Formula & Space group & Case & Method & Remark & Result & lab value \\
\hline
LaAu4Cd3 & P4/mmm & - & r2SCAN & - & volume 23.4 Å^3/atom & - \\
diiron boride & I4/mcm & biaxial ε$_∥$ = +1.2%, (001) plane & r²SCAN+rVV10 & doubtful & strain energy E$_s$ 2.885 meV atom⁻¹; average of the two in-plane principal stresses (tension taken as positive) 4.362 GPa & - \\
CCl$_3$F$_3$Si & C2/m & [100] axis strained uniaxially by +2.4% & HSE06+D3 & - & unit cell dimension a 12.15 angstrom; b-axis lattice constant 9.319 angstrom; c-axis lattice parameter 6.317 angstrom; density 1.893 g cm⁻³; average nearest-neighbor distance 1.669 angstrom; shortest Cl–X distance (X in the first shell) 2.008 angstrom & CCl3F3Si (C2/m): a = 11.644, b = 9.383, c = 6.227 Å (single crystal, single-crystal X-ray diffraction, on the paper's own axes) \\
NbW$_2$MoTe$_8$ & P3m1 & - & HSE06 & - & density of electronic states g(E) within roughly 0.4 eV on either side of the Fermi level 0.238 states/eV per atom & - \\
Cd$_2$Zn$_5$S$_7$ & R3m & - & PBEsol & - & E$_{form}$ -0.73 eV atom⁻¹ & - \\
ScInAl$_2$N$_4$ & P3m1 & [0001] axis strained uniaxially by -1% & PBE0 & - & computed direct gap E$_g$,dir 3.643 eV & - \\
Cs$_2$Na$_2$HfS$_4$ & C222 & - & PET-MAD-S 1.6 (machine-learned potential) & - & volume 33.7 Å^3/atom & - \\
TiAu$_4$ & I4/m & [110] axis strained uniaxially by +3% & vdW-DF3-opt1 & - & density of electronic states g(E) within roughly 0.2 eV on either side of the Fermi level 0.611 states/eV per atom & - \\
SnSi$_4$C$_3$Ge$_2$ & Imm2 & - & rev-vdW-DF2 & - & E$_{form}$ 0.23 eV atom⁻¹ & - \\
Y$_4$HfTi$_3$O$_{14}$ & R-3m & - & r2SCAN & - & computed E$_g$ 3.44 eV & - \\
CuCr5Se8 & F-43m & +1.2% biaxial strain in the (001) plane & PBEsol & - & magnetization M 1.07 μB/atom & - \\
C40H42 & P-1 & at 1 GPa & SCC-DFTB+LJ (tight binding) & doubtful & average electron effective mass 8.94 m0 & - \\
WSb$_2$ & Pnnm & - & PBEsol & - & volume 22.5 Å^3/atom & - \\
InMnVF6 & P-31c & - & PBEsol & - & volume 16.3 Å^3/atom & - \\
CrFe & Pmma & - & PBEsol & - & E$_{form}$ 0.11 eV atom⁻¹ & - \\
TiFe$_4$Ir & F-43m & ↑↑↓↓ spin order & LDA & - & magnetization M 0.00 μB/atom & - \\